DFT results

B2 MgAg (space group Pm3̄m, no. 221) by PET-MAD-S 1.6 (machine-learned potential) => mean atomic volume 18.0 Å3/atom; vs experimental value: volume = 18.16 Å³/atom (diffraction)
In₃GaTeSe₃ (space group P3m1, no. 156), Hg on the In site (Hg_In) (next to 1 In and 3 Te), 1 in every 12 substituted by DFT (LDA) (remark: doubtful) => total magnetic moment per cell 0.336 Bohr magnetons, maximum site-projected spin moment 0.046 Bohr magnetons
WMoN₂ (space group Pmc2₁, no. 26), neutral vacant N site (Va_N) (next to 2 Mo and 4 W), 32-atom supercell by optB88-vdW => density of states N(E) averaged over approximately E_F ± 0.4 eV 0.399 states/eV per atom
HfZrSe₂Te₂ (space group Pm, no. 6), 2D slab, 1 monolayer by PBE+D3(BJ) => ΔE_f -0.97 eV/atom
MoSSe (space group P6̄m2, no. 187), neutral vacant Mo site (Va_Mo) (next to 6 Se), 24-atom supercell by rev-vdW-DF2 => mean radial shift ⟨Δr⟩ of the defect's first neighbours (negative if inward) -0.080 Å, maximum host-atom displacement Δr_max 0.081 Å
Sn₂SSe (space group Pmc2₁, no. 26), 2D slab, 2-layer by DFT (LDA) => electron band mass 0.15 mₑ
KNO₃ phase IV (space group Pnma, no. 62), (0 1 0) face, t_film = 10.6 Å by r2SCAN+rVV10 (remark: doubtful: it includes the strain energy of another functional's geometry) => surface energy σ 0.41 J m-2
Pb₃ZrTi₂O₉ (space group P4mm, no. 99), Bi on the Pb site (Bi_Pb) (site 1 of 3), 1 in every 6 substituted by DFT-PBEsol => unit cell dimension a 3.970 Å, lattice constant c 12.48 Å, average distance from the impurity site to the 4 nearest atoms 2.329 Å, volumetric strain based on volume per atom -0.049 %
HfSeS, 2D slab by HSEsol => electron affinity 4.90 eV
MnP-type VAs by PET-OMAD-S (machine-learned potential) => mean atomic volume 14.7 Å3/atom
SnPtS₂Se₂ (space group P3m1, no. 156), As on the Se site (As_Se) (site 1 of 4), 1 in every 12 substituted by PET-OMat-S+D3(BJ) (machine-learned potential) => energy of substitution 0.63 eV
rhombohedral LaOF, (0001) face, t_film = 13.4 Å by r2SCAN+rVV10 => ionization energy 5.83 eV
NaCl-type InTe by DFT-PBEsol => mean atomic volume 29.0 Å3/atom; vs experimental value: volume = 29.22 Å³/atom (diffraction)
3R-MoS2 (space group R3m) by DFT-HSE06 => theoretical band-gap energy 1.28 eV
GaScAl2O6 (space group R3) by DFT-PBEsol => electron band mass 0.45 mₑ
ReW₃S₆Se₂ (space group P3m1, no. 156) by DFT-HSE06 => net magnetization 0.07 μB/atom